crystal & symmetry & system & measured & theory & remark & result \\
\hline
ordered TiS0.5Se1.5 & No. 156 & - & - & LDA & without LO-TO splitting & highest-frequency Γ mode without LO–TO splitting 368 cm^-1 \\
PdNiSi & No. 194 & - & - & GGA-PBEsol & - & E_f -0.57 eV per atom \\
BaPbSn2O6 & No. 25 & +1% biaxial strain in the (100) plane & - & GGA-PBE & - & electron effective mass m* 0.21 m_e \\
VFeP2S6 & No. 5 & at 2 GPa & - & rVV10 & - & largest on-site spin moment 2.903 μB \\
Mg3MnCr8O16 & No. 8 & - & - & PBE+U & - & largest on-site spin moment 4.560 μB \\
stannite Cu2ZnGeTe4 & - & +2% biaxial strain in the (100) plane & unstrained Cu2ZnGeTe4 (stannite, I-42m): a = 5.977, c = 11.883 Å (300 K), density = 6.067 g/cm³ (300 K, X-ray) & r²SCAN & - & c-axis lattice parameter 12.22 Å; volumetric mass density 5.817 g/cm3; ⟨d_NN⟩ 2.595 Å; shortest Te nearest-neighbour distance 2.570 Å; maximum first-shell bond length around tellurium 2.682 Å; out-of-plane strain normal to (100) -2.202 % \\
Li2InGaO4 & No. 12 & - & - & HSEsol & - & computed E_g 4.45 eV \\
GeSi2C2Sn & No. 44 & at 9 GPa & - & PBEsol+D3(BJ) & - & density of electronic states g(E) within roughly 0.2 eV on either side of the Fermi level 0.232 states/eV per atom \\
wurtzite ZnSe & No. 186 & - & density = 5.26 g/cm³ (wurtzite, 300 K), a = 3.996 Å (wurtzite, 298 K) & r²SCAN & - & volumetric mass density 5.262 g/cm3; ⟨d_NN⟩ 2.454 Å; unit-cell parameter a 4.000 Å; c-axis lattice parameter 6.575 Å; mean Se-site bond distance (CN = 4) 2.455 Å \\
Fe2Co3Pt3 & No. 115 & - & - & r²SCAN & - & magnetic moment per atom 1.62 μB per atom \\
rock-salt SrO & No. 225 & at 10 GPa & SrO (Fm-3m) at ambient pressure: volume = 17.19 Å³/atom (298 K, diffraction) & SevenNet-0+D3(BJ) (machine-learned potential) & - & volume 15.6 Å³ per atom \\
CoPd3Ge2 & Amm2 & - & - & GGA-PBEsol & - & magnetic moment per atom 0.26 μB per atom \\